Task: estimate the DFT-r2SCAN result for hexagonal Pt2SnY (space group P63/mmc) ([1-100] axis strained uniaxially by +3%).
Answer: atomic volume 20.4 Å3/atom

Task: estimate the PET-OMAD-S (machine-learned potential) result for orthorhombic Cu2O5Sr2 (space group Pbam) ([001] axis strained uniaxially by -2%).
Answer: atomic volume 12.1 Å3/atom

Task: estimate the HSE06+D3 result for Ga7AlSe5S3 (space group P3m1) (at 1 GPa).
Answer: atomic volume 23.0 Å3/atom

Q: What does DFT-PBEsol give for monoclinic PdTe5 (space group C2/m) ((001)-plane biaxial strain: +1%) (remark: doubtful: it relaxed to a cell whose proportions differ from the given one's by over 8%)?
A: The atomic volume is 27.7 Å3/atom.

Task: estimate the DFT-PBEsol result for rhombohedral LaO6Pb2Ta (space group R-3).
Answer: atomic volume 15.3 Å3/atom

Q: What does DFT-PBEsol give for rhombohedral BaGdS2 (space group R-3m) ((0001)-plane biaxial strain: -2.4%)?
A: The atomic volume is 24.8 Å3/atom.

Q: What does DFT-HSE06 give for orthorhombic Hf3N8Ta5 (space group Amm2)?
A: The atomic volume is 10.9 Å3/atom.

Q: What does r2SCAN+D3(BJ) give for trigonal CaMn2O8 (space group P-3m1)?
A: The atomic volume is 14.2 Å3/atom.

Q: What does DFT-r2SCAN give for tetragonal Bi4CoFe4 (space group I4/m)?
A: The atomic volume is 20.7 Å3/atom.

Q: What does vdW-DF3-opt2 give for MgTaPt2 (space group Fm-3m)?
A: The atomic volume is 16.3 Å3/atom.

Task: estimate the DFT-PBEsol result for Cu2MgCl4 (space group Aem2) (at 1 GPa).
Answer: atomic volume 20.7 Å3/atom

Q: What does DFT-PBEsol give for hexagonal Ga2Se3 (space group P61)?
A: The atomic volume is 24.6 Å3/atom.
As measured, Ga2Se3 (Cc) has a volume of 24.56 Å³/atom (diffraction).

Q: What does PET-OMat-S (machine-learned potential) give for hexagonal Fe2SbZr (space group P63/mmc) (remark: not the ground state)?
A: The atomic volume is 16.3 Å3/atom.

Task: estimate the DFT-r2SCAN result for rhombohedral AgO2Tl (space group R-3m).
Answer: atomic volume 16.3 Å3/atom

Task: estimate the CHGNet 0.3.0 (machine-learned potential) result for Sr2Sc2O5 (space group P4/mmm).
Answer: atomic volume 14.8 Å3/atom

Task: estimate the DFT-r2SCAN result for tetragonal Al4CuNi5 (space group P4/mmm).
Answer: atomic volume 11.5 Å3/atom

Task: estimate the PET-OMAD-S (machine-learned potential) result for rutile-type O2Ru ((110)-plane biaxial strain: +0.5%).
Answer: atomic volume 10.4 Å3/atom
In the lab, unstrained O2Ru (P42/mnm) shows a volume of 10.46 Å³/atom (diffraction).

Task: estimate the PET-OMat-S (machine-learned potential) result for Pb2MnNSb (space group P4/mmm) (remark: not the ground state).
Answer: atomic volume 23.5 Å3/atom

Q: What does DFT-PBEsol give for LiNbO2 (space group P63/mmc) (+1.5% uniaxial strain along [1-100])?
A: The atomic volume is 9.5 Å3/atom.
Experimentally, unstrained LiNbO2 (P63/mmc) has a volume of 9.66 Å³/atom (diffraction).

Task: estimate the CHGNet 0.3.0 (machine-learned potential) result for rhombohedral La2NiO6Zr (space group R-3) (remark: not the ground state).
Answer: atomic volume 13.4 Å3/atom

Task: estimate the MS-PBEl result for tetragonal MoN4Zr4 (space group I4/m) ((001)-plane biaxial strain: -0.75%).
Answer: atomic volume 12.6 Å3/atom

Task: estimate the PET-OMAD-S (machine-learned potential) result for Mg2Pt4B (space group Cmmm) (-1% biaxial strain in the (001) plane).
Answer: atomic volume 14.5 Å3/atom

Task: estimate the PET-OMAD-S (machine-learned potential) result for tetragonal RuW2 (space group I4/mmm).
Answer: atomic volume 15.2 Å3/atom

Q: What does PET-OMAD-S+D3(BJ) (machine-learned potential) give for monoclinic Bi2O4Sr (space group C2/m) (P = 1 GPa)?
A: The atomic volume is 16.2 Å3/atom.

Q: What does MACE-MPA-0 (machine-learned potential) give for hexagonal CdTi2 (space group P63/mmc)?
A: The atomic volume is 18.4 Å3/atom.
In the lab, CdTi2 (I4/mmm) shows a volume of 18.36 Å³/atom (diffraction).

Q: What does rev-vdW-DF2 give for TiCo4Ni (space group F-43m)?
A: The atomic volume is 11.6 Å3/atom.

Task: estimate the DFT-r2SCAN result for tetragonal Cu4MgP2 (space group P42/mnm).
Answer: atomic volume 13.5 Å3/atom

Task: estimate the DFT-HSE06 result for monoclinic CoPt6Rh2Sc3 (space group C2/m).
Answer: atomic volume 15.3 Å3/atom

Task: estimate the DFT-PBEsol result for tetragonal Mo8Sn (space group I4/mmm).
Answer: atomic volume 16.0 Å3/atom

Q: What does MACE-MPA-0 (machine-learned potential) give for WO3 (space group P-421m)?
A: The atomic volume is 14.5 Å3/atom.
Experiment gives WO3 (P21/c) a volume of 13.24 Å³/atom (diffraction).

Q: What does HSE06+D3 give for monoclinic C7H8N4Te (space group P21) (P = 3 GPa)?
A: The atomic volume is 9.2 Å3/atom.

Q: What does DFT-PBEsol give for spinel ZnGa2O4 (space group Fd-3m)?
A: The atomic volume is 10.4 Å3/atom.